Calculated properties

Compound	Symmetry	System	Theory	Volume [Å³ per atom]	experiment
Ga2Al2As3Bi	Fmm2	-	DFT (PBEsol)	24.7	-
LaAg2Si2	I4/mmm	-	SevenNet-l3i5 (machine-learned potential)	20.0	volume = 19.63 Å³/atom (diffraction)
Ba2TiSnO6	Fm-3m	at 3 GPa	DFT (PBEsol)	13.0	-
Zr6ScGa2C3	C2/m	-	DFT (PBEsol)	16.9	-
Sc2InY2N5	I4mm	-	MS1	13.2	-
NaNiTiS4	Cm	at 2.5 GPa	MACE-MPA-0 (machine-learned potential)	18.7	-
In4AlN5	R3m	-	HISS	14.1	-
NiAsSe	Pmn21	-	DFT (PBEsol)	16.7	NiAsSe (P213): volume = 16.66 Å³/atom (diffraction)
SiGe	P6_3/mmc	-	DFT (r2SCAN)	17.8	-
chalcopyrite CuInS2	I-42d	+2% biaxial strain in the (001) plane	DFT (PBEsol)	21.0	unstrained CuInS2 (I-42d): volume = 21.22 Å³/atom (diffraction)
RuAg	Pm-3m	-	DFT (r2SCAN)	15.3	-
CuBSe2	C2/m	-	GAM	20.9	-
InAl2As3	I-4m2	-	TPSS	25.0	-
BaSrGa4S4Se4	C222	at 4 GPa	PET-OMAD-S (machine-learned potential)	23.3	-
Mg4SnSiO8	F-43m	-	DFT (r2SCAN)	10.4	-
Ga3AlPSb3	Cm	+2% biaxial strain in the (010) plane	DFT (PBEsol)	27.1	-